* SrSi2 [P6/mmm]: r2SCAN formation energy -0.36 eV per atom [measured: SrSi2 (I41/amd): formation enthalpy -120.9 kJ/mol, or -0.4177 eV/atom (298 K, Knudsen effusion mass spectrometry and weight loss)]
* Nd(HCO2)(SO4)·H2O [P4_1]: r2SCAN formation energy -1.77 eV per atom
* Pr4SeTe3 [R-3m]: r2SCAN+rVV10 formation energy -1.81 eV per atom
* CsPt2S3 [R-3m]: HSE06 formation energy -0.85 eV per atom
* Se8Ti5 [C2/m]: r2SCAN+rVV10 formation energy -1.37 eV per atom
* Cd3ZnSe4 [I-42m]: r2SCAN+rVV10 formation energy -0.75 eV per atom
* NaNbS2 [P6_3/mmc]: r2SCAN+rVV10 formation energy -1.45 eV per atom
* PdTlY [P-62m]: r2SCAN formation energy -0.73 eV per atom
* Li3ScBr6 [C2]: HSE06 formation energy -1.78 eV per atom
* α-Bi4P6Se18: r2SCAN+rVV10 formation energy -0.25 eV per atom
* ScPt2In [Fm-3m]: r2SCAN formation energy -1.01 eV per atom
* A15 GaNb3: r2SCAN formation energy -0.24 eV per atom
* BaO12W4 [P6/mmm]: r2SCAN formation energy -2.47 eV per atom
* Ge2Sc5Se2 [Cmce]: r2SCAN formation energy -1.28 eV per atom
* AsBi3Se3 [R3m]: HSE06 formation energy -0.25 eV per atom
* In2O7Ti2 [C2/m]: r2SCAN formation energy -2.62 eV per atom
* N5Na3Si3 [P-1]: r2SCAN formation energy -0.96 eV per atom
* ClCuO2Sr2 [R-3m]: HSEsol formation energy -2.30 eV per atom
* AgGaHg2Te4 [I-42m]: r2SCAN formation energy -0.27 eV per atom
* Hg2MgSe3 [Imm2]: r2SCAN formation energy -0.65 eV per atom
* Ge2Se3 [P-31m]: vdW-DF-cx formation energy -0.18 eV per atom
* In2Ge2O7 [P21/c]: r2SCAN formation energy -1.83 eV per atom
* Na2O [Fm-3m]: r2SCAN+U formation energy -1.41 eV per atom [measured: formation enthalpy -414.22 kJ/mol (298.15 K)]
* CuO2Pd [Pmna]: r2SCAN formation energy -0.71 eV per atom
* O4Pd3Pr [Pm-3n]: r2SCAN formation energy -1.51 eV per atom
* Ba2FeO6U [Fm-3m]: r2SCAN+U formation energy -3.05 eV per atom
* MoNi8 [I4/mmm]: r2SCAN formation energy 0.00 eV per atom
* ZnAl2GeN4 [I-42m]: r2SCAN formation energy -0.95 eV per atom
* orthorhombic triiron boride [Pnma]: r2SCAN formation energy -0.16 eV per atom
* InN2Y [Pna2_1]: r2SCAN formation energy -0.91 eV per atom
* In2O4Sn [Ama2]: r2SCAN formation energy -1.48 eV per atom
* AgAuTe4 [P2/c]: r2SCAN+rVV10 formation energy -0.08 eV per atom